According to hybrid DFT (HSE06), SrPmAgS3 (space group P2_1/m, monoclinic) (remark: 4f levels left out) has a calculated band gap of 1.90 eV. At the r2SCAN+rVV10 level, AsP (space group P3m1, trigonal) shows a calculated band gap of 0.00 eV. As measured, AsP (alloy, Cmce) has a band gap of 0.23 eV (FTIR absorption). According to DFT (r2SCAN), Zr6CON2 (space group R3) has a calculated band gap of 0.00 eV. According to DFT (r2SCAN), Hf2ZrPdCu2Al3 (space group Amm2, orthorhombic) has a calculated band gap of 0.00 eV. At the hybrid DFT (HSE06) level, Rb3InOS2 (space group C2/m, monoclinic) shows a calculated band gap of 3.12 eV. According to hybrid DFT (HSE06), PdRhO4 (space group P2_1/c, monoclinic) has a calculated band gap of 0.63 eV. According to hybrid DFT (HSE06), Na2LiGaAs2 (space group Cmce, orthorhombic) has a calculated band gap of 1.50 eV. According to hybrid DFT (HSE06), Bi2CrO6 (space group P4_2/mnm, tetragonal) has a calculated band gap of 0.08 eV. When Bi2CrO6 (phase not stated) is measured, the band gap is 2.05 eV. At the hybrid DFT (HSE06) level, Ba6ZrS8 (space group Fm-3m, cubic) shows a calculated band gap of 3.16 eV. At the hybrid DFT (HSE06) level, TlAg2ICl2 (space group P2_1/m, monoclinic) shows a calculated band gap of 3.28 eV. At the DFT (r2SCAN) level, KOH (potassium hydroxide) (space group Cmc2_1, orthorhombic) shows a calculated band gap of 4.56 eV. At the hybrid DFT (HSE06) level, MnGa2Cl8 (space group Pc, monoclinic) shows a calculated band gap of 5.17 eV. At the r2SCAN+rVV10 level, KBiSn2Br8 (space group P2/m) shows a calculated band gap of 1.91 eV. According to hybrid DFT (HSE06), Ag3CdCl6 (space group P2_1/c, monoclinic) has a calculated band gap of 0.00 eV. At the hybrid DFT (HSE06) level, Fr2V3O8 (space group P4bm, tetragonal) shows a calculated band gap of 3.09 eV. At the hybrid DFT (HSE06) level, C20H12Br2N2 (space group P-1) shows a calculated band gap of 3.28 eV. According to r2SCAN+rVV10, U2H2BrCl3 (space group P3m1, trigonal) has a calculated band gap of 1.16 eV. According to r2SCAN+rVV10, SeOF2 (seleninyl fluoride) (space group Pca2_1, orthorhombic) has a calculated band gap of 4.47 eV. At the hybrid DFT (HSE06) level, Mg(NO3)2 (magnesium nitrate) (space group Pa-3, cubic) shows a calculated band gap of 5.95 eV. According to hybrid DFT (HSE06), Cs2RbTlO3 (space group C2/m) has a calculated band gap of 3.02 eV. According to DFT (r2SCAN), YPdIn2 (space group I4mm) has a calculated band gap of 0.00 eV. According to hybrid DFT (HSE06), PmBN2 (space group R-3c, rhombohedral) (remark: 4f levels left out) has a calculated band gap of 3.28 eV. At the hybrid DFT (HSE06) level, Au2RhIn (space group I-4m2, tetragonal) shows a calculated band gap of 0.00 eV. At the hybrid DFT (HSE06) level, Cu3MoO5(SO4) (space group Pnma, orthorhombic) shows a calculated band gap of 3.56 eV. At the DFT (r2SCAN) level, clinopyroxene NaScGe2O6 shows a calculated band gap of 4.50 eV. According to hybrid DFT (HSE06), Ba4CoRe2O12 (space group R-3m, rhombohedral) has a calculated band gap of 2.49 eV. According to hybrid DFT (HSE06), NaZrO(PO4) (space group C2/c, monoclinic) has a calculated band gap of 5.88 eV. At the DFT (r2SCAN) level, Th2Te3O11 (space group P2_1/c, monoclinic) shows a calculated band gap of 3.32 eV. At the hybrid DFT (HSE06) level, Tl4Tb3YS8 (space group R-3m) (remark: 4f levels left out) shows a calculated band gap of 2.09 eV. According to hybrid DFT (HSE06), Sb2S3 (space group C2/m) has a calculated band gap of 1.61 eV. Experimentally, Sb2S3 (Pnma) has a band gap of 1.62 eV. At the hybrid DFT (HSE06) level, Sr5MnFe4O10 (space group Cmmm, orthorhombic) shows a calculated band gap of 0.00 eV. At the hybrid DFT (HSE06) level, PdRuF5 (space group P-1, triclinic) shows a calculated band gap of 0.40 eV.